Computed values

Q: What does DFT (PBEsol) give for Cl substituting for O (next to 1 Si and 2 Sn) in Sn3SiO8 (Cmmm) (1 in 16)?
A: The lattice parameter a is 7.022 angstrom, the cell parameter along the b axis is 6.563 angstrom, the length of lattice vector c is 6.213 angstrom, the average distance from the impurity site to the 3 nearest atoms is 2.395 angstrom and the ΔV_atom/V_atom is 8.447 %.

Task: estimate the DFT (PBEsol) result for Sn substituting for Sb (13-fold site) in Co3Ag3Sb2 (P4mm) (25% Sn).
Answer: lattice parameter a 3.954 angstrom, length of lattice vector c 7.949 angstrom, average distance from the impurity site to the 13 nearest atoms 2.890 angstrom and ΔV_atom/V_atom -0.490 %

Experiment gives Ni2LaGe2 (I4/mmm) a = 4.187, c = 9.918 Å (CeAl2Ga2 type).
Task: estimate the DFT (PBEsol) result for Ni2LaGe2 (I4/mmm).
Answer: lattice parameter a 4.155 angstrom, length of lattice vector c 9.776 angstrom, ρ 7.900 g/cm³, average nearest-neighbor distance 2.532 angstrom and closest atom–atom distance 2.363 angstrom

As measured, WO3 (P4/ncc) has a = 5.288, c = 7.863 Å (diffraction). As measured, WO3 (P21/c) has a density of 7.16 g/cm³ (crystalline, approximate).
Task: estimate the DFT (PBEsol) result for tetragonal tungstic oxide (P4/ncc).
Answer: lattice parameter a 5.237 angstrom, length of lattice vector c 7.851 angstrom, ρ 7.151 g/cm³, average nearest-neighbor distance 1.824 angstrom and closest atom–atom distance 1.753 angstrom

Task: estimate the DFT (PBEsol) result for CsKBr2 (P-3m1).
Answer: lattice parameter a 4.708 angstrom, length of lattice vector c 8.375 angstrom, ρ 3.427 g/cm³, average nearest-neighbor distance 3.375 angstrom and closest atom–atom distance 3.315 angstrom

Q: What does DFT (PBE) give for CoAuTl2Al2 (R-3m)?
A: The lattice parameter a is 4.219 angstrom, the length of lattice vector c is 25.30 angstrom, the ρ is 9.179 g/cm³, the average nearest-neighbor distance is 2.599 angstrom and the closest atom–atom distance is 2.479 angstrom.

Q: What does r2SCAN meta-GGA give for In6As5Sb (P3m1)?
A: The lattice parameter a is 4.362 angstrom and the length of lattice vector c is 21.57 angstrom.

Q: What does DFT (PBEsol) give for Sb replacing S (SbS) in Pb3S2Se (P-3m1) (1 in 8)?
A: The lattice parameter a is 4.209 angstrom, the length of lattice vector c is 10.47 angstrom, the average distance from the impurity site to the 6 nearest atoms is 3.039 angstrom and the ΔV_atom/V_atom is 1.018 %.

Task: estimate the DFT (PBEsol) result for Cd replacing In (CdIn) (site 1 of 2) in AlGa2In3P6 (P1) (1 in 9).
Answer: lattice parameter a 5.620 angstrom, cell parameter along the b axis 6.950 angstrom, length of lattice vector c 8.024 angstrom, average distance from the impurity site to the 4 nearest atoms 2.511 angstrom and ΔV_atom/V_atom -0.241 %

Task: estimate the DFT (PBEsol) result for NiSrBaAsO6 (F-43m).
Answer: lattice parameter a 7.737 angstrom

Task: estimate the r2SCAN meta-GGA result for Ti replacing Ta (TiTa) in NbTaC2 (P4/mmm) (25% Ti).
Answer: lattice parameter a 3.153 angstrom, length of lattice vector c 4.461 angstrom, average distance from the impurity site to the 6 nearest atoms 2.220 angstrom and ΔV_atom/V_atom -0.967 %

Task: estimate the DFT (PBE) result for Cl replacing O (ClO) (next to 5 Mg and 1 Zn) in ZnMg5O6 (C2/m) (1 in 12).
Answer: lattice parameter a 16.13 angstrom, cell parameter along the b axis 3.110 angstrom, length of lattice vector c 5.349 angstrom, average distance from the impurity site to the 6 nearest atoms 2.406 angstrom and ΔV_atom/V_atom 9.407 %